Computed values

Cu2O [Pn-3m, #224], at p = 8 GPa by rSCAN -> computed band gap 0.90 eV; vs experimental value: Cu2O (Pn-3m) at ambient pressure: band gap = 2.17 eV (300 K, direct)
Ba2AgPO6 [I4/m] by HISS -> computed band gap 1.95 eV
alpha-PbO2-type GeO2, (001)-plane biaxial strain: +1.5% by r²SCAN -> computed band gap 2.60 eV; vs experimental value: unstrained GeO2 (rutile, P42/mnm): band gap = 4.68 eV (10 K, optical absorption)
SiS2 [Pna21, #33] by HISS -> computed band gap 4.78 eV
K3RbBeAs2 [R3m], on the lattice of K3RbBeP2 by r2SCAN0 -> computed band gap 2.58 eV
MnPt7 [Fm-3m, #225] by LDA (remark: not the ground state) -> computed band gap 0.00 eV
RuW3CN3 [P-6m2, #187] by HSE06 -> computed band gap 0.00 eV
BaSeO3 [P21/m] by DD-r2SCANH -> computed band gap 6.61 eV